Computed values

Compound  Symmetry  System  Functional  Result  measured
B19 VPt  -  -  LAK  density of electronic states g(E) within roughly 0.2 eV on either side of the Fermi level 0.990 states/eV per atom; Fermi-surface average of vF 3.186 10⁵ m/s  -
Ta2NbWO6  R3  -  PBEsol  density of electronic states g(E) within roughly 0.2 eV on either side of the Fermi level 0.593 states/eV per atom  -
V4Fe  I4/m  at 6 GPa  AM05  density of electronic states g(E) within roughly 0.2 eV on either side of the Fermi level 0.789 states/eV per atom  -
ZrTi2AgN  P4/mmm  +2% uniaxial strain along [110]  PBEsol  density of electronic states g(E) within roughly 0.2 eV on either side of the Fermi level 0.870 states/eV per atom; elastic strain energy 4.001 meV/atom; applied uniaxial stress (σ > 0 for tension) 4.376 GPa  -
Ni3In2Se2  R-3m  -0.75% biaxial strain in the (11-20) plane  r²SCAN  density of electronic states g(E) within roughly 0.2 eV on either side of the Fermi level 0.502 states/eV per atom; elastic strain energy 0.814 meV/atom; average in-plane normal stress (+ tensile, − compressive) -1.033 GPa  -
NbTiPtSe6  P3m1  -  HISS  density of electronic states g(E) within roughly 0.2 eV on either side of the Fermi level 0.255 states/eV per atom  -
Hf3RhCu2  P4/mmm  -  r²SCAN  density of electronic states g(E) within roughly 0.2 eV on either side of the Fermi level 1.011 states/eV per atom; direction-averaged ωp 4.187 eV; Drude plasma frequency for light polarized in the basal plane 4.557 eV; intraband plasma frequency ωp (E ∥ c) 3.326 eV; direction-averaged resistivity scaling figure of merit (ρ0λ) 9.376 10⁻¹⁶ Ω m²; basal-plane ρλ 8.531 10⁻¹⁶ Ω m²  -
gamma'-MoC  P63/mmc  on the lattice of MoN  PBEsol  density of electronic states g(E) within roughly 0.2 eV on either side of the Fermi level 0.326 states/eV per atom  -
ScTaP2  P4/mmm  on the lattice of ScZrP2  HSE06  density of electronic states g(E) within roughly 0.2 eV on either side of the Fermi level 0.457 states/eV per atom; Fermi-surface average of vF 7.548 10⁵ m/s  -
TaNb3Au2  Amm2  on the lattice of TaMo3Au2  vdW-DF-cx  density of electronic states g(E) within roughly 0.2 eV on either side of the Fermi level 0.560 states/eV per atom  -
HfPdAgGa  F-43m  -  PBEsol+SOC  density of electronic states g(E) within roughly 0.2 eV on either side of the Fermi level 0.369 states/eV per atom; Fermi-surface average of vF 5.370 10⁵ m/s  -
ReB2-type osmium diboride  -  -  PBEsol  density of electronic states g(E) within roughly 0.2 eV on either side of the Fermi level 0.327 states/eV per atom; polycrystalline shear modulus in the Voigt-Reuss-Hill approximation 196.2 GPa; Hill-averaged Young's modulus 493.7 GPa; elastic stiffness constant C11 487.6 GPa; elastic stiffness constant C12 184.2 GPa; elastic stiffness constant C13 239.0 GPa  OsB2 (Pmmn): Young's modulus = 410 GPa (polycrystal, nanoindentation)
LiCu2Si  Fm-3m  -  WC  density of electronic states g(E) within roughly 0.2 eV on either side of the Fermi level 0.222 states/eV per atom; Fermi-surface average of vF 10.68 10⁵ m/s  -
titanium ditelluride (TiTe2)  I4/mmm  -  rVV10  density of electronic states g(E) within roughly 0.2 eV on either side of the Fermi level 1.171 states/eV per atom; near-EF spin polarization 83.31 %; maximum local spin moment 1.300 μ_B  -
Be2Au  Fd-3m  -  PBEsol  density of electronic states g(E) within roughly 0.2 eV on either side of the Fermi level 0.129 states/eV per atom; direction-averaged ωp 6.020 eV; direction-averaged resistivity scaling figure of merit (ρ0λ) 14.90 10⁻¹⁶ Ω m²  -
Ta2Ti3Ni  R-3m  -  LDA  density of electronic states g(E) within roughly 0.2 eV on either side of the Fermi level 1.286 states/eV per atom  -
nickel monoboride (NiB)  I4_1/amd  -  TPSS  density of electronic states g(E) within roughly 0.2 eV on either side of the Fermi level 0.564 states/eV per atom; E − E(Cmcm) 15.52 meV/atom  -
Mg3Y3RhSi2  P-62m  -  HSE12s  density of electronic states g(E) within roughly 0.2 eV on either side of the Fermi level 0.411 states/eV per atom  -
MgSc2Cd  P4/mmm  on the lattice of MgSc2In  PBEsol  density of electronic states g(E) within roughly 0.2 eV on either side of the Fermi level 1.132 states/eV per atom; Fermi-surface average of vF 2.921 10⁵ m/s; direction-averaged ωp 3.949 eV; Drude plasma frequency for light polarized in the basal plane 4.065 eV; intraband plasma frequency ωp (E ∥ c) 3.706 eV; direction-averaged resistivity scaling figure of merit (ρ0λ) 12.30 10⁻¹⁶ Ω m²  -
LaIrZn  P-6m2  -  r2SCAN+SOC  density of electronic states g(E) within roughly 0.2 eV on either side of the Fermi level 0.478 states/eV per atom; Fermi-surface average of vF 3.922 10⁵ m/s  -
TiBiS2  P-6m2  on the lattice of TiBiSe2  LDA  density of electronic states g(E) within roughly 0.2 eV on either side of the Fermi level 0.805 states/eV per atom; Fermi-surface average of vF 3.587 10⁵ m/s; maximum local spin moment 0.000 μ_B; near-EF spin polarization 1.00 %  -
SrRuZn  P-6m2  -  MS2  density of electronic states g(E) within roughly 0.2 eV on either side of the Fermi level 0.762 states/eV per atom; Fermi-surface average of vF 3.633 10⁵ m/s  -
Ca2CuIn  P4/mmm  -  rev-vdW-DF2  density of electronic states g(E) within roughly 0.2 eV on either side of the Fermi level 0.703 states/eV per atom  -
Cu2AgB  R3m  on the lattice of Pd2AgB  vdW-DF3-opt2  density of electronic states g(E) within roughly 0.2 eV on either side of the Fermi level 0.357 states/eV per atom; Fermi-surface average of vF 6.865 10⁵ m/s  -